DFT results

| Compound | Space group | System | Functional | Remark | Result | experimental value |
|---|---|---|---|---|---|---|
| Ti4W5 | I4/mmm | - | HSE06 | - | volume 16.1 Å³/atom | - |
| CuAgPdS4 | No. 74 | - | PBEsol+DMFT | - | largest lasting moment of a d shell in the paramagnet 0.044 μB; largest instantaneous moment of a d shell 0.993 μB; mass enhancement of the quasiparticles 1.021 | - |
| CdCs2PH | No. 11 | - | PET-OMat-S (machine-learned potential) | without LO-TO splitting | highest zone-center phonon 1085 cm-1 | - |
| RuAlMo4N2 | No. 187 | uniaxial strain ε = -0.5% along [11-20] | MACE-MPA-0 (machine-learned potential) | - | energy relative to the unstrained cell 0.245 meV/atom; uniaxial stress, positive in tension -1.246 GPa | - |
| BiCeTe | No. 129 | - | r²SCAN | - | volume 31.9 Å³/atom | - |
| Nb3Au | Pm-3n | - | r²SCAN | - | volume 17.8 Å³/atom | volume = 17.66 Å³/atom (diffraction) |
| Mg2BeZn2Te5 | I-4m2 | -2.4% uniaxial strain along [110] | PBEsol | - | volume 28.5 Å³/atom | - |
| AgMn3Ti8 | No. 123 | - | PBEsol | - | volume 14.6 Å³/atom | - |
| beta-manganese dioxide | No. 136 | (001)-plane biaxial strain: -0.75% | PBEsol+DMFT | - | largest lasting moment of a d shell in the paramagnet 2.890 μB; largest instantaneous moment of a d shell 3.097 μB | - |
| Pd6MnZr | No. 123 | - | PBEsol | - | bulk modulus 186 GPa | - |
| Sn2AuCu9 | No. 123 | - | PBEsol | without LO-TO splitting | highest zone-center phonon 214 cm-1 | - |
| RbCo3O6 | C2/m | +1% biaxial strain in the (010) plane | SevenNet-l3i5 (machine-learned potential) | - | volume 14.2 Å³/atom | - |